Computed values

Formula	Space group	observed	Functional	Volume [Å³ per atom]
Tl3Pb2PuTe6	C2/m, no. 12	-	r2SCAN+rVV10	34
CeNi2Sn2	P4/nmm, no. 129	CeNi2Sn2 (I4/mmm): volume = 19.95 Å³/atom (diffraction)	r2SCAN meta-GGA	20
KYPaS4	Imma	-	r2SCAN+rVV10	29
NaBaBSe3	C2/m, no. 12	-	r2SCAN+rVV10	26
TiAl	I41/amd	-	r2SCAN meta-GGA	16
Ag5Ga4	Immm, no. 71	-	r2SCAN meta-GGA	17
LaYSe2	P4/mmm	-	r2SCAN+rVV10	26
Ag3Cd2RuO6	C2/m, no. 12	-	r2SCAN meta-GGA	15
Fr3LiIrO4	C2/c, no. 15	-	r2SCAN meta-GGA	22
Y10PtIn3	P63/mmc, no. 194	-	r2SCAN meta-GGA	29
Cu5In	P-62m, no. 189	-	r2SCAN meta-GGA	13
CaMnCoSi2	I-4m2, no. 119	-	r2SCAN meta-GGA	16
K3Sc3TiS8	R-3m	-	r2SCAN meta-GGA	24
K2PtCl6-type Cs2RhCl6	-	-	r2SCAN+rVV10	29
Fr2NaHoBr6	Fm-3m, no. 225	-	r2SCAN+rVV10	35
RbKHfS3	C2/c, no. 15	-	r2SCAN+rVV10	30
K2MoS4	Pnma, no. 62	volume = 27.52 Å³/atom (153 K, diffraction)	r2SCAN+rVV10	27
V4ReRu	P4/mmm, no. 123	-	r2SCAN meta-GGA	13
Ca2Zn3Ga4Si	P-4m2, no. 115	-	r2SCAN meta-GGA	19
Sc3NiGa2Al3	P-62m, no. 189	-	r2SCAN meta-GGA	17
La2Se3	P21/m, no. 11	-	r2SCAN+rVV10	30
Ni2HfGa	P63/mmc, no. 194	Ni2HfGa (Fm-3m): volume = 13.81 Å³/atom (diffraction)	r2SCAN meta-GGA	14
BaCaCoO4	P21/m, no. 11	-	r2SCAN+U	16
Sc4C	P-3m1, no. 164	-	r2SCAN meta-GGA	21